TaNbMoSi6 in P2221 (P2221 order with 100% unlike pairs) was studied in LAK (remark: doubtful: it includes the strain energy of another functional's geometry), where its energy of formation equals -0.37 eV per atom.

hafnium titanate (HfTiO4) in R-3m, No. 166 was studied in GGA-PBEsol, where its energy of formation equals -3.16 eV per atom. Measurements on HfTiO4 (orthorhombic alpha-PbO2 type, disordered, Pbcn) find a formation enthalpy of -2034 kJ/mol (powder, 298 K, oxide-melt solution calorimetry with tabulated oxide enthalpies).

Within PET-OMat-S (machine-learned potential), Hg3Sb in Pm-3m, No. 221 is found to have an energy of formation of 0.19 eV per atom.

Bi2ScLuO6 in P3m1, No. 156 was studied in GGA-PBE, where its energy of formation equals -2.22 eV per atom.